Computed values

- Al₂ScN₃ [No. 9]: MACE-MPA-0 (machine-learned potential) atomic volume 11.5 Å3/atom
- hafnium [No. 63]: PET-MAD-S 1.6 (machine-learned potential) atomic volume 22.5 Å3/atom; vs experiment: Hf (P63/mmc): volume 22.38 Å³/atom (diffraction)
- CuAu-ordered GaSb₀.₅As₀.₅ [No. 115]: GGA-PBE atomic volume 26.8 Å3/atom
- Bi₄PO₄Cl [No. 12]: MACE-MPA-0 (machine-learned potential) atomic volume 20.2 Å3/atom
- CuAl2-type NiTa₂: GGA-PBE atomic volume 15.7 Å3/atom; vs experiment: volume 15.55 Å³/atom (diffraction)
- ordered Al₀.₅Ga₀.₅P [No. 115]: PET-MAD-S 1.6+D3(BJ) (machine-learned potential) atomic volume 20.1 Å3/atom
- MgNa₂S₂ [No. 115]: GGA-PBEsol atomic volume 24.6 Å3/atom
- Al₄Ag [No. 166]: MACE-MPA-0 (machine-learned potential) atomic volume 16.7 Å3/atom